FeAsSe (space group Pmn21)
functional: r2SCAN meta-GGA
V/N: 16.3 Å³ per atom

LaMg4Cu2 (space group Cmmm)
functional: r2SCAN meta-GGA
V/N: 21.6 Å³ per atom

Zr$_4$Ru$_2$In$_5$ (space group P2/m, No. 10)
functional: r2SCAN meta-GGA
V/N: 21.2 Å³ per atom

KNa$_2$Tl$_3$F$_6$ (space group C2/m, No. 12)
functional: r2SCAN meta-GGA
V/N: 17.8 Å³ per atom

Ca$_2$CoSn$_2$ (space group C2/m, No. 12)
functional: r2SCAN meta-GGA
V/N: 25.4 Å³ per atom

CuSO4 (space group P21/m)
functional: r²SCAN+rVV10
V/N: 12.2 Å³ per atom
experimental value: CuSO4 (Pnma): volume = 11.27 Å³/atom (100 K, diffraction)

CoPdPt$_4$ (space group P4/mmm, No. 123)
functional: r2SCAN meta-GGA
V/N: 14.6 Å³ per atom

KCr$_5$Te$_8$ (space group C2/m, No. 12)
functional: r²SCAN+rVV10
V/N: 26.9 Å³ per atom

Hf$_5$Co$_4$Pt (space group P4/mmm, No. 123)
functional: r2SCAN meta-GGA
V/N: 16.4 Å³ per atom

Ba$_2$PdAu$_3$Sb$_4$ (space group P$\bar{4}$m2, No. 115)
functional: r²SCAN+rVV10
V/N: 25.8 Å³ per atom

C$_{14}$H$_{18}$O$_8$ (space group P2$_1$, No. 4)
functional: r²SCAN+rVV10
V/N: 8.9 Å³ per atom

Ca5In6 (space group Immm)
functional: r2SCAN meta-GGA
V/N: 28.7 Å³ per atom

Mg$_3$Al (space group I4/mmm, No. 139)
functional: r2SCAN meta-GGA
V/N: 20.7 Å³ per atom

Fe(H$_3$PO$_4$)$_2$(H$_2$PO$_4$)$_2$ (space group P$\bar{1}$, No. 2)
functional: r²SCAN+U+rVV10
V/N: 9.4 Å³ per atom

(H$_3$O)F (space group Pnma, No. 62)
functional: r²SCAN+rVV10
V/N: 7.2 Å³ per atom
experimental value: volume = 8.03 Å³/atom (diffraction)

TlPa$_2$S$_5$ (space group I4/mcm, No. 140)
functional: r²SCAN+rVV10
V/N: 24.0 Å³ per atom